Calculated properties

ordered Cd₀.₂Zn₀.₈S₀.₆Te₀.₄(112̄0) in No. 160, thickness t = 8.3 Å / PBE / electron affinity: 3.84 eV
YAP (YAlO₃), (100) face, thickness t = 5.3 Å / LDA (remark: doubtful: it includes the strain energy of another functional's geometry) / surface energy: 1.88 J/m2
In2GaSbAs2 in P3m1, (11-20) surface, 4.4 Å film / revPBE+D3(BJ) / ionization energy: 4.93 eV
D03 Fe₃Si(110), thickness t = 7.9 Å / PW91 / computed band gap: 0.00 eV; vs measured: bulk Fe3Si (Fm-3m): band gap 0 eV (metallic, no gap)
Co₃B(010) in No. 62, thickness t = 9.8 Å / r2SCAN (remark: doubtful: it includes the strain energy of another functional's geometry) / surface energy: 2.87 J/m2
ordered W₀.₇₅Mo₀.₂₅O₃ in No. 25, Ta atom occupying a W lattice site (Ta_W) (site 2 of 2), substitution level 1/6 / rVV10 (remark: doubtful: it includes the strain energy of another functional's geometry) / substitution energy: -0.81 eV
alpha-MoSi2 in I4/mmm, (110) surface, 4.6 Å film / AM05 (remark: doubtful: it includes the strain energy of another functional's geometry) / surface energy: 2.39 J/m2
LaAu3 in P63/mmc, (0001) surface, 9.4 Å film / vdW-DF-cx (remark: doubtful: it includes the strain energy of another functional's geometry) / surface energy: 1.47 J/m2
PdHg₂Al in No. 6 / r2SCAN / density of states within about 0.4 eV of the Fermi level: 0.324 states/eV per atom
hexagonal WSi₂(0001) in No. 180, thickness t = 8.8 Å / PBEsol / work function: 4.36 eV; vs measured: WSi2 (I4/mmm): work function 4.62 eV
InLiO in No. 123, neutral In on the Li site (In_Li), biaxial ε_∥ = -1.5%, (001) plane in the ordered lattice's basis, cell size 24 atoms, μ_i at pure-element values / SCAN (remark: doubtful: the cell isn't fully relaxed) / formation energy: 1.68 eV
Mn₉Cu₃CN₂ in No. 164 / AM05 / net magnetic moment: 1.20 μB/atom
ordered Sc₀.₂₅Al₀.₇₅N in No. 221, neutral N vacancy (V_N) (next to 6 Al), 32-atom simulation cell / r2SCAN / computed widest gap near the Fermi level: 2.586 eV / computed gap between filled and empty levels: 0.000 eV
TiSi₂ in No. 11 / r2SCAN / volume: 14.2 Å³/atom; vs measured: TiSi2 (Fddd): volume 14.14 Å³/atom (diffraction)
AuSn₂(001) in No. 139, thickness t = 6.5 Å / rev-vdW-DF2 / surface energy: 0.36 J/m2
PdPtS₂ in No. 25, Bi atom occupying a Pt lattice site (Bi_Pt) (site 2 of 2), substitution level 1/8 / PBE (remark: doubtful: it includes the strain energy of another functional's geometry) / substitution energy: 0.50 eV
TiNb₂MoSi₈ in No. 21, Ga atom occupying a Si lattice site (Ga_Si) (next to 1 Mo, 3 Nb, 9 Si and 1 Ti), substitution level 1/16 / rev-vdW-DF2 / density of states within about 0.4 eV of the Fermi level: 0.370 states/eV per atom
MgLu₂Ga(110) in No. 225, thickness t = 7.5 Å / SevenNet-0 (machine-learned potential) / surface energy: 0.69 J/m2
TiSi in Cmmm / PBEsol / density of states within about 0.2 eV of the Fermi level: 0.598 states/eV per atom
ordered Ta₀.₅Nb₀.₅C in No. 12 / PBEsol / formation energy: -0.66 eV/atom
ordered Zr₀.₅Ti₀.₅O₂(100) in No. 51, thickness t = 3.9 Å / r2SCAN / electron affinity: 4.11 eV
Al₂GeSiO₇(010) in No. 8, thickness t = 7.8 Å / r2SCAN / electron affinity: 4.05 eV
TiTa(010) in No. 65, thickness t = 4.6 Å / PBEsol / computed band gap: 0.00 eV
Cd2PCl in R3m, neutral Cd-on-P antisite, 28-atom cell / PBE / computed widest gap near the Fermi level: 0.780 eV / computed gap between filled and empty levels: 0.000 eV
ordered CdInAl₀.₅Ga₀.₅O₄ in No. 12 / SevenNet-0 (machine-learned potential) / formation energy: -1.75 eV/atom
Pt(001) in No. 225, thickness t = 15.9 Å / PBE / surface energy: 1.87 J/m2; vs measured: Pt (Fm-3m): mean surface energy 2.28 J/m² (solid at melting point)
HfWC in P3m1, (11-20) surface, 4.6 Å film / PW91 / work function: 3.12 eV
CoPt(112̄0) in No. 166, thickness t = 9.3 Å / PBEsol / work function: 4.64 eV
ordered Ge₀.₃₇₅Si₀.₆₂₅ in No. 8, neutral Ge vacancy (V_Ge) (next to 1 Ge and 3 Si), Ge-rich case, periodic cell with 32 atoms / MACE-MPA-0 (machine-learned potential) / formation energy: 2.57 eV
Ga₃N₂P in No. 186 / WC / density of states within about 0.4 eV of the Fermi level: 0.067 states/eV per atom
Li₃Cl₂Br in No. 156, S atom occupying a Br lattice site (S_Br) (site 2 of 2), substitution level 1/8 / PBE / net spin moment of the cell: 1 μB / largest spin moment on one atom: 0.409 μB
SrZrBi₂ in No. 166 / PBEsol / lowest optical phonon at the zone centre (negative if imaginary): 85.55 cm⁻¹